Y2IrSi2, (100) film, about 13 Å thick (on the ordered crystal's own axes), with Sc for the outermost Y / PBEsol / mean distance to the closest neighbouring atom 2.609 Å / thickness between the outermost atoms 11.77 Å / distance from a substituent to the closest unsubstituted atom of the slab 2.761 Å
CuSrSeF (No. 129), (100) slab, film thickness 6.0 Å / GW (G0W0 from PBEsol) / calculated minimum direct band gap 2.328 eV [expt.: CuSrSeF (P4/nmm): band gap = 2.8 eV (film, UV-vis-NIR optical transmission)]
Au2RbPSe4 (No. 23), (001) slab, film thickness 13.1 Å / HISS / calculated minimum direct band gap 2.938 eV
Pb6SbSnS8 (No. 1), pair in the far arrangement / SevenNet-l3i5 (machine-learned potential) / pair association energy (negative favors association) 0.172 eV
RhMgSi2 (No. 63), (010) slab, film thickness 13.4 Å / r2SCAN+D3(BJ)-ATM / average DOS within approximately ±0.2 eV of the Fermi level 0.253 states/eV per atom
CuBC4N4 (No. 215), tungsten incorporated on the copper sublattice, substituted fraction x = 1/4 / r2SCAN / total spin moment per cell 1 μ_B / maximum site-projected spin moment 0.141 μ_B
In3Sc4N7 (No. 146), lutetium incorporated on the scandium sublattice (site 1 of 2), doped with 25% lutetium / HSE06 / calculated widest band gap in the vicinity of the Fermi level 3.018 eV / calculated HOMO-LUMO gap 3.018 eV
Ga6InP7 (No. 146), neutral phosphorus antisite on the gallium site (site 1 of 2), 28-atom cell, chemical potentials of the pure elements / r2SCAN+D3(BJ)-ATM / E_form 3.1 eV
Zr2InN (P21/m), C substituting for N, 1 in 8 / r2SCAN / average DOS within approximately ±0.4 eV of the Fermi level 0.493 states/eV per atom
Au4MnHf (No. 123), zirconium incorporated on the hafnium sublattice, substituted fraction x = 1/4 / BEEF-vdW (remark: doubtful: it includes the strain energy of another functional's geometry) / energy of substitution -0.1 eV
Pd2Nb3 (No. 139), (101) slab, film thickness 11.0 Å / r2SCAN / mean distance to the closest neighbouring atom 2.726 Å / film thickness measured between the outermost atomic centers 10.48 Å / shortest nearest-neighbor distance 2.615 Å
PbMg4P2As2 (No. 123), neutral lead vacancy, 36-atom cell, chemical potentials of the pure elements / MACE-MPA-0 (machine-learned potential) / E_form 1.9 eV
CoPTe (No. 31) / PBEsol / average DOS within approximately ±0.2 eV of the Fermi level 0.248 states/eV per atom / Hill shear modulus 88.99 GPa / E_Hill 219.6 GPa / Voigt-Reuss-Hill Poisson ratio ν_VRH 0.234 / polycrystalline longitudinal sound velocity 5.933 km s⁻¹ / polycrystalline shear wave velocity 3.496 km s⁻¹
NbAgSe3 (No. 63) / PBEsol / volume per atom 20 Å³ per atom
Co3Cu2 (R-3m) / MEAM (force field) / volume per atom 11 Å³ per atom
MoTa5 (No. 12), (100) slab, film thickness 14.7 Å / HSE06 / calculated bandgap energy 0.0 eV
In6Au4Ba (No. 187) / r2SCAN / lattice constant a 8.161 Å / unit cell dimension c 4.481 Å
ordered Cd0.5Zn0.5S0.75Se0.25 (No. 8) / PBEsol / polycrystalline shear wave velocity 2.166 km s⁻¹ / θD^el 256.0 K
GaPt7Ca2Si3 (No. 119), bismuth incorporated on the silicon sublattice (5-fold site), substituted fraction x = 1/6 / optB88-vdW (remark: doubtful: it includes the strain energy of another functional's geometry) / energy of substitution 2.8 eV
BaLa2S4 (I-42d), Sr substituting for Ba, 1 in 4 / DSH / calculated widest band gap in the vicinity of the Fermi level 3.387 eV / calculated HOMO-LUMO gap 3.387 eV
Ir4Ta2ScYSbP3 (No. 6) / r2SCAN / mixing energy relative to YScTa2Ir4Sb4 and YScTa2Ir4P4 in the Pm structure 23.56 meV atom⁻¹
ordered In0.5Ga0.5As0.5Sb0.5 (No. 17), (110) slab, film thickness 13.0 Å / HSE12+SOC / calculated minimum direct band gap 1.219 eV
FeBi2HfO6 (P21/c) / r2SCAN / lattice constant a 5.557 Å / unit-cell edge length b 6.039 Å / unit cell dimension c 9.483 Å
Au3Ni (No. 123), (110) slab, film thickness 10.2 Å / PBEsol / mean distance to the closest neighbouring atom 2.649 Å / film thickness measured between the outermost atomic centers 8.164 Å / shortest nearest-neighbor distance 2.538 Å